Calculations on AuCu3-type LuPd3 with DFT-PBE yield an elastic constant C44 of 77.27 GPa, a Poisson's ratio (Hill average) of 0.310, a longitudinal speed of sound in a polycrystal of 4.221 km/s, a transverse speed of sound in a polycrystal of 2.214 km/s and an elastic Debye temperature of 285.9 K. Calculations on matlockite-type SrFCl (P4/nmm, No. 129) with PET-OMat-S (machine-learned potential) yield an elastic constant C44 of 23.26 GPa, a Poisson's ratio (Hill average) of 0.290, a longitudinal speed of sound in a polycrystal of 4.503 km/s, a transverse speed of sound in a polycrystal of 2.450 km/s and an elastic Debye temperature of 297.5 K. Experimentally, it has a C44 of 28.7 GPa (ultrasonic and Brillouin scattering). With SevenNet-l3i5 (machine-learned potential), we obtain for Sc2TiAlO6 (P4/mmm, No. 123) an elastic constant C44 of 69.66 GPa, a Poisson's ratio (Hill average) of 0.314, a longitudinal speed of sound in a polycrystal of 8.589 km/s, a transverse speed of sound in a polycrystal of 4.473 km/s and an elastic Debye temperature of 678.9 K. With PET-OMat-S (machine-learned potential), we obtain for Co6GeSi (P4/mmm) an elastic constant C44 of 106.5 GPa. Calculations on SnSi7 (I-42m) (on the lattice of GeSi7) with PET-MAD-S 1.6 (machine-learned potential) yield an elastic constant C44 of 61.92 GPa, a Poisson's ratio (Hill average) of 0.294, a longitudinal speed of sound in a polycrystal of 7.250 km/s, a transverse speed of sound in a polycrystal of 3.918 km/s and an elastic Debye temperature of 476.0 K. Calculations on Co10NiAg (P3m1, No. 156) with PET-OMat-S (machine-learned potential) yield an elastic constant C44 of 57.84 GPa, a Poisson's ratio (Hill average) of 0.306, a longitudinal speed of sound in a polycrystal of 5.473 km/s, a transverse speed of sound in a polycrystal of 2.892 km/s and an elastic Debye temperature of 426.9 K. With PET-OMat-S+D3(BJ) (machine-learned potential), we obtain for ordered ZrS1.25Se0.75 (P3m1, No. 156) an elastic constant C44 of 14.93 GPa and a Poisson's ratio (Hill average) of 0.220. Calculations on CdCuO2 (R3m, No. 160) with MACE-MPA-0 (machine-learned potential) yield an elastic constant C44 of 11.51 GPa, a Poisson's ratio (Hill average) of 0.415, a longitudinal speed of sound in a polycrystal of 4.516 km/s, a transverse speed of sound in a polycrystal of 1.720 km/s and an elastic Debye temperature of 239.7 K. Calculations on Zr2Ta3N5 (R-3m, No. 166) with MACE-MPA-0 (machine-learned potential) yield an elastic constant C44 of 126.5 GPa, a Poisson's ratio (Hill average) of 0.386, a longitudinal speed of sound in a polycrystal of 5.974 km/s, a transverse speed of sound in a polycrystal of 2.573 km/s and an elastic Debye temperature of 384.2 K. With PET-OMat-S (machine-learned potential), we obtain for Ge3S2Se (P-3m1, No. 164) an elastic constant C44 of 52.32 GPa, a Poisson's ratio (Hill average) of 0.254, a longitudinal speed of sound in a polycrystal of 4.657 km/s, a transverse speed of sound in a polycrystal of 2.675 km/s and an elastic Debye temperature of 320.8 K. With PET-OMat-S (machine-learned potential), we obtain for TiCrSb (P-62m, No. 189) an elastic constant C44 of 50.06 GPa, a Poisson's ratio (Hill average) of 0.359, a longitudinal speed of sound in a polycrystal of 4.462 km/s, a transverse speed of sound in a polycrystal of 2.090 km/s and an elastic Debye temperature of 269.2 K. With PET-MAD-S 1.6+D3(BJ) (machine-learned potential), we obtain for wurtzite mercuric telluride (P6_3mc, No. 186) (keeping the CdTe lattice) an elastic constant C44 of 10.17 GPa, a Poisson's ratio (Hill average) of 0.367, a longitudinal speed of sound in a polycrystal of 2.800 km/s, a transverse speed of sound in a polycrystal of 1.282 km/s and an elastic Debye temperature of 132.1 K. Measurements on unstrained HgTe (F-43m) find a Poisson's ratio of 0.344 (isotropic average of measured elastic constants) and a longitudinal speed of sound of 2.76 km/s (298 K). Measurements on unstrained HgTe (zincblende, F-43m) find a Debye temperature of 148 K (calorimetric, low-temperature limit). With DFT (LDA), we obtain for NaCdP (P63mc) an elastic constant C44 of 6.88 GPa and a Poisson's ratio (Hill average) of 0.288. Calculations on fcc iridium with DFT-PBE yield an elastic constant C44 of 257.5 GPa, a Poisson's ratio (Hill average) of 0.240, a longitudinal speed of sound in a polycrystal of 5.418 km/s, a transverse speed of sound in a polycrystal of 3.170 km/s and an elastic Debye temperature of 429.0 K. In the lab, it shows a C44 of 256 GPa (single crystal, 300 K), a Poisson's ratio of 0.26 (fcc, 293 K), a longitudinal speed of sound of 5.32 km/s (polycrystal), a transverse speed of sound of 3050 m/s (fcc) and a Debye temperature of 420 K (low-temperature value). Calculations on HfZr2WF12 (R-3m) with PET-OMat-S (machine-learned potential) (remark: doubtful: it relaxed to a cell whose proportions differ from the given one's by over 8%) yield an elastic constant C44 of 59.73 GPa, a Poisson's ratio (Hill average) of 0.375, a longitudinal speed of sound in a polycrystal of 4.900 km/s, a transverse speed of sound in a polycrystal of 2.189 km/s and an elastic Debye temperature of 276.4 K. With PET-MAD-S 1.6 (machine-learned potential), we obtain for NaCaLaCl6 (P312) an elastic constant C44 of 17.58 GPa. With PET-OMat-S (machine-learned potential), we obtain for GeVN2 (R-3m, No. 166) an elastic constant C44 of 90.11 GPa, a Poisson's ratio (Hill average) of 0.156, a longitudinal speed of sound in a polycrystal of 6.532 km/s, a transverse speed of sound in a polycrystal of 4.171 km/s and an elastic Debye temperature of 627.1 K. With DFT-PBEsol, we obtain for CsCl-type cobalt monoaluminide an elastic constant C44 of 154.8 GPa, a Drude plasma energy (mean over directions) of 4.015 eV, a resistivity times mean free path, ρλ (mean over directions) of 17.12 10⁻¹⁶ Ω m², a Poisson's ratio (Hill average) of 0.246, a longitudinal speed of sound in a polycrystal of 7.476 km/s and a transverse speed of sound in a polycrystal of 4.341 km/s. Calculations on GaP (R-3m) with PET-OMat-S+D3(BJ) (machine-learned potential) yield an elastic constant C44 of 41.25 GPa, a Poisson's ratio (Hill average) of 0.234, a Vickers hardness (empirical estimate) of 7.270 GPa, a longitudinal speed of sound in a polycrystal of 5.803 km/s, a transverse speed of sound in a polycrystal of 3.421 km/s and an elastic Debye temperature of 413.6 K. As measured, GaP (F-43m) has a Poisson's ratio of 0.31 (single crystal), a longitudinal speed of sound of 6.32 km/s (298 K) and a transverse speed of sound of 3.75 km/s. As measured, GaP (zinc-blende, F-43m) has a Knoop hardness of 950 kgf/mm². As measured, GaP (zincblende, F-43m) has a Debye temperature of 445 K. With PET-OMat-S (machine-learned potential), we obtain for MgHg5Se3Te3 (P3m1, No. 156) an elastic constant C44 of 11.00 GPa, a Poisson's ratio (Hill average) of 0.342, a longitudinal speed of sound in a polycrystal of 2.791 km/s, a transverse speed of sound in a polycrystal of 1.369 km/s and an elastic Debye temperature of 142.3 K. With MACE-MPA-0 (machine-learned potential), we obtain for Ti3Ta3Al2C4 (P-3m1, No. 164) an elastic constant C44 of 128.0 GPa. Calculations on NbSi4C5 (P3m1, No. 156) with GFN1-xTB (tight binding) (remark: doubtful: the cell is unstable against strain in DFT) yield an elastic constant C44 of 64.78 GPa. With DFT-PBEsol, we obtain for KSnPBr2 (P-6m2, No. 187) an elastic constant C44 of 10.08 GPa, a Poisson's ratio (Hill average) of 0.364, a longitudinal speed of sound in a polycrystal of 3.221 km/s, a transverse speed of sound in a polycrystal of 1.488 km/s and an elastic Debye temperature of 157.7 K. Calculations on In8N7As (R3) with GFN1-xTB (tight binding) (remark: doubtful: it relaxed to a cell whose proportions differ from the given one's by over 8%) yield an elastic constant C44 of 23.91 GPa, a Poisson's ratio (Hill average) of 0.351, a longitudinal speed of sound in a polycrystal of 3.945 km/s, a transverse speed of sound in a polycrystal of 1.891 km/s and an elastic Debye temperature of 246.7 K. Calculations on hcp copper with EAM (force field) yield an elastic constant C44 of 29.26 GPa, a Poisson's ratio (Hill average) of 0.357, a longitudinal speed of sound in a polycrystal of 4.799 km/s, a transverse speed of sound in a polycrystal of 2.261 km/s and an elastic Debye temperature of 331.1 K. In the lab, Cu (Fm-3m) shows a longitudinal speed of sound of 4560 m/s and a transverse speed of sound of 2.26 km/s (293 K, isotropic solid). In the lab, Cu (fcc, Fm-3m) shows a Poisson's ratio of 0.33 (approximate) and a Debye temperature of 310 K (approximate, temperature dependent). Calculations on PbFe2SnO6 (P4/mmm, No. 123) with SevenNet-0 (machine-learned potential) yield an elastic constant C44 of 32.08 GPa. With GFN1-xTB (tight binding), we obtain for SnSi5 (P3m1, No. 156) (keeping the GeSi5 lattice) an elastic constant C44 of 25.29 GPa, a Poisson's ratio (Hill average) of 0.355, a longitudinal speed of sound in a polycrystal of 6.684 km/s, a transverse speed of sound in a polycrystal of 3.171 km/s and an elastic Debye temperature of 377.2 K. With MACE-MPA-0 (machine-learned potential), we obtain for Zn2SnGeO6 (R3) an elastic constant C44 of 20.57 GPa, a Poisson's ratio (Hill average) of 0.375, a longitudinal speed of sound in a polycrystal of 5.696 km/s, a transverse speed of sound in a polycrystal of 2.549 km/s and an elastic Debye temperature of 383.4 K. Calculations on ordered Zn0.25Cd0.75Se (P-43m, No. 215) with DFT-PBE yield an elastic constant C44 of 24.65 GPa, a Poisson's ratio (Hill average) of 0.336, a longitudinal speed of sound in a polycrystal of 3.669 km/s, a transverse speed of sound in a polycrystal of 1.822 km/s and an elastic Debye temperature of 200.2 K. With SevenNet-0 (machine-learned potential), we obtain for CoCuAl (P3m1, No. 156) an elastic constant C44 of 56.61 GPa, a Poisson's ratio (Hill average) of 0.337, a longitudinal speed of sound in a polycrystal of 5.716 km/s, a transverse speed of sound in a polycrystal of 2.834 km/s and an elastic Debye temperature of 410.0 K. Calculations on In2AlPSb2 (P3m1, No. 156) with PW91 (remark: doubtful) yield an elastic constant C44 of 22.80 GPa, a Poisson's ratio (Hill average) of 0.278, a Vickers hardness (empirical estimate) of 3.645 GPa, a longitudinal speed of sound in a polycrystal of 4.088 km/s, a transverse speed of sound in a polycrystal of 2.267 km/s and an elastic Debye temperature of 238.6 K. With PET-MAD-S 1.6 (machine-learned potential), we obtain for PbGe2Te3 (P-3m1) an elastic constant C44 of 47.01 GPa, a Poisson's ratio (Hill average) of 0.231, a longitudinal speed of sound in a polycrystal of 3.455 km/s, a transverse speed of sound in a polycrystal of 2.043 km/s and an elastic Debye temperature of 218.3 K.